Simulation summary

With PET-OMat-S (machine-learned potential), we obtain for ordered Sn$_{0.25}$Ge$_{0.25}$Si$_{0.5}$O$_{2}$ (P1, no. 1) (+1.6% uniaxial strain along [001]) a cell volume per atom of 18 Å³ per atom.

With DFT (PBE), we obtain for InBSb2 (P3m1) a formation energy per atom of 0.4 eV atom⁻¹.

With DFT-LDA, we obtain for MoSn$_{2}$S$_{6}$ (C2/m, no. 12) (-3.6% biaxial strain in the (001) plane) (remark: doubtful: the run may have ended in a false, metastable or unconverged electronic or spin state) an electron spin polarization in an energy window around E$_{F}$ of 5.44 % and a largest atomic spin magnetic moment of 0.131 μ_B.

Calculations on NbMo$_{3}$Se$_{8}$ (Pm, no. 6) with PET-OMat-S (machine-learned potential) (remark: doubtful: it includes the strain energy of another functional's geometry) yield a formation energy per atom of -0.6 eV atom⁻¹.

With rev-vdW-DF2, we obtain for PbBr$_{2}$ (lead(II) bromide) (Cmce, no. 64) (+1% biaxial strain in the (001) plane) a cell length a of 4.505 Å, a b lattice parameter of 7.617 Å, a c-axis lattice parameter of 12.85 Å, a crystal density of 5.529 g cm⁻³, a mean NN distance of 3.057 Å and a minimum distance from Pb to its nearest neighbors of 3.057 Å. As measured, unstrained PbBr2 (Pnma) has a density of 6.66 g/cm³.

Calculations on W3Mo2 (Fmmm) with PET-OMAD-S (machine-learned potential) yield a cell volume per atom of 16 Å³ per atom.

With DFT (PBEsol), we obtain for TiVGe$_{2}$Si$_{2}$ (F222, no. 22) a cell volume per atom of 14 Å³ per atom.

With PBEsol0, we obtain for wurtzite CuI (P63mc) (+3% uniaxial strain along [0001], other dimensions held) a calculated band gap of 2.4 eV. In experiments on unstrained CuI (F-43m), the band gap is 2.95 eV.